[r2SCAN+U] BaFeSi4O10 in P4/nmm: Weiss constant θ = 0.26 K
[r2SCAN+rVV10] BaSrAg2Bi2 in P-3m1: barium electric field gradient (Vzz) = 0.29 ×10²¹ V/m², asymmetry parameter η of the Ba EFG tensor = 0.00, Ba quadrupolar coupling magnitude = 1.66 MHz, highest ν_NQR(Ba) = 0.830 MHz, strontium electric field gradient (Vzz) = 0.43 ×10²¹ V/m², asymmetry parameter η of the Sr EFG tensor = 0.00
[r²SCAN] Ga6Sn2Zn in C2/m, 119Sn Mössbauer spectroscopy: Sn Mössbauer shift δ (w.r.t. CaSnO3 or SnO2) = 2.26 mm/s, Sn Mössbauer ΔEQ = 0.36 mm/s, tin electric field gradient (Vzz) = -4.36 ×10²¹ V/m², asymmetry parameter η of the Sn EFG tensor = 0.10
[r2SCAN+U] CsF4Np in Pnma: magnetization M = 0.0 μB/atom
[r2SCAN+rVV10] F8Sb2Sn in C2/m: minimum antimony–fluorine bond distance d_min = 2.01 Å, minimum tin–fluorine bond distance d_min = 2.29 Å
[HSE06] Ag2GeS3 in Imm2: calculated bandgap = 0.8 eV; vs expt.: Ag2GeS3 (Cmc21): optical gap 2.04 eV (extrapolated as for an indirect gap, at an unstated temperature, by diffuse reflectance, on a polycrystalline sample)
[r²SCAN] GaInSr in Imm2: average Bader charge of Sr = 1.31 e, average Bader charge of In = -0.66 e, average Bader charge of Ga = -0.66 e
[r2SCAN+U] BFeO4Zn in Pmc21: average Bader charge of Zn = 1.41 e, average Bader charge of Fe = 1.95 e, average Bader charge of B = 2.41 e, average Bader charge of O = -1.44 e
[r²SCAN] Ru3V2 in I4/mmm: elastic constant C11 = 413 GPa, elastic constant C12 = 194 GPa, elastic constant C13 = 186 GPa, elastic constant C33 = 387 GPa, elastic constant C44 = 101 GPa, elastic constant C66 = 122 GPa
[r2SCAN+rVV10] ClI5In6 in C2/m: volume = 37 Å³/atom
[r²SCAN] Ag2S4SnSr in I222: tin electric field gradient (Vzz) = 0.56 ×10²¹ V/m², asymmetry parameter η of the Sn EFG tensor = 0.10, sulfur electric field gradient (Vzz) = 11.2 ×10²¹ V/m², asymmetry parameter η of the S EFG tensor = 0.64, S quadrupolar coupling magnitude = 18.8 MHz, highest ν_NQR(S) = 10.0 MHz
[r2SCAN+rVV10] Br5LiPu in C2/c: E above hull = 71 meV atom⁻¹, E_coh = 3.38 eV atom⁻¹, crystallographic density Dx = 4.63 g/cc, E_form (SOC) = -1.572 eV atom⁻¹